With DFT (PBEsol), we obtain for intermetallic NbRuCu (I4mm) (remark: without LO-TO splitting) a highest zone-center phonon of 241 cm-1.
Calculations on fluorite-type AuIn2 (ε_biax = +0.5% in the (110) plane) with DFT-LDA (remark: without LO-TO splitting) yield a highest zone-center phonon of 139 cm-1.
Calculations on Ba2Ca2OP2 (I4/mmm) with DFT (PBEsol) (remark: without LO-TO splitting) yield a highest zone-center phonon of 364 cm-1.
Calculations on intermetallic Sc3VRu4 (P4/mmm) with SevenNet-0 (machine-learned potential) (remark: without LO-TO splitting) yield a highest zone-center phonon of 313 cm-1.
With r²SCAN+D3(BJ), we obtain for BiSbTe5 (Cm) (remark: without LO-TO splitting) a highest zone-center phonon of 177 cm-1.
With r2SCAN meta-GGA, we obtain for intermetallic PtNi5 (Cmmm) (remark: without LO-TO splitting) a highest zone-center phonon of 273 cm-1.
Calculations on intermetallic SrZn5 (P6/mmm) (lattice parameters set to SrPt5 values) with PET-OMat-S (machine-learned potential) (remark: without LO-TO splitting) yield a highest zone-center phonon of 188 cm-1.
Calculations on Hg4Se2Te3Zn (R3m) (ε_biax = -1% in the (11-20) plane) with DFT (PBEsol) (remark: without LO-TO splitting) yield a highest zone-center phonon of 178 cm-1.
Calculations on rock-salt MgSe (Fm-3m) (+1.8% shear strain between [110] and [001]) with PET-OMAD-S (machine-learned potential) (remark: without LO-TO splitting) yield a highest zone-center phonon of 189 cm-1.
With PET-MAD-S 1.6 (machine-learned potential), we obtain for NbPSi (P4/nmm) (remark: without LO-TO splitting) a highest zone-center phonon of 439 cm-1.
Calculations on HfS3SeV (P3m1) with r²SCAN+D3(BJ) (remark: without LO-TO splitting) yield a highest zone-center phonon of 350 cm-1.
Measurements on PbO2 (P42/mnm) at ambient pressure find a highest zone-centre phonon of 653 cm⁻¹ (Raman). With HSE06 hybrid DFT, we obtain for lead(IV) oxide (Pnnm) (under an applied pressure of 4.5 GPa) (remark: doubtful; without LO-TO splitting) a highest zone-center phonon of 704 cm-1.
Calculations on Na2PdH6 (Fm-3m) (+1% uniaxial strain along [001]) with DFT (PBEsol) (remark: without LO-TO splitting) yield a highest zone-center phonon of 1961 cm-1.
Calculations on intermetallic TaCu2 (Immm) with HSE06 hybrid DFT (remark: without LO-TO splitting) yield a highest zone-center phonon of 213 cm-1.
Calculations on palladium silicide (P-62m) with r2SCAN meta-GGA (remark: without LO-TO splitting) yield a highest zone-center phonon of 356 cm-1.
Calculations on intermetallic HfZrCoNi (Amm2) (ε_biax = +2% in the (001) plane) with PET-OMat-S (machine-learned potential) (remark: without LO-TO splitting) yield a highest zone-center phonon of 214 cm-1.
With r2SCAN meta-GGA, we obtain for yttrium orthoaluminate (Pnma) (ε_biax = -0.8% in the (001) plane) (remark: without LO-TO splitting) a highest zone-center phonon of 752 cm-1.
With PET-OMAD-S (machine-learned potential), we obtain for Cd4SSe3 (Pmn21) (at 6 GPa) (remark: without LO-TO splitting) a highest zone-center phonon of 312 cm-1.
Calculations on RuPdGaAl (F-43m) with DFT (PBEsol) (remark: without LO-TO splitting) yield a highest zone-center phonon of 291 cm-1.
With PET-MAD-S 1.6 (machine-learned potential), we obtain for hafnium disilicide (P6222) (remark: without LO-TO splitting) a highest zone-center phonon of 330 cm-1.
Calculations on Se4Si3 (C2/m) with r2SCAN meta-GGA (remark: without LO-TO splitting) yield a highest zone-center phonon of 393 cm-1.
With r2SCAN meta-GGA, we obtain for Pb2MgSnTe4 (lead magnesium tin telluride) (R3m) (ε_biax = -2% in the (11-20) plane) (remark: without LO-TO splitting) a highest zone-center phonon of 215 cm-1.
With r2SCAN meta-GGA, we obtain for Hf2AlN3 (hafnium aluminum nitride) (Immm) (remark: without LO-TO splitting) a highest zone-center phonon of 664 cm-1.
Calculations on OSbSe (I4/mmm) with HSE06 hybrid DFT (remark: without LO-TO splitting) yield a highest zone-center phonon of 396 cm-1.